Calculated properties

r²SCAN+U run on α-MnMoO4 finished: cell volume per atom = 14.4 A^3/atom [observed: volume 14.23 Å³/atom (diffraction)]
PBE run on Tm-Ta-Os compound Tm2TaOs3 (space group P63/mmc, no. 194), spin polarisation off finished: formation energy per atom = -0.38 eV/atom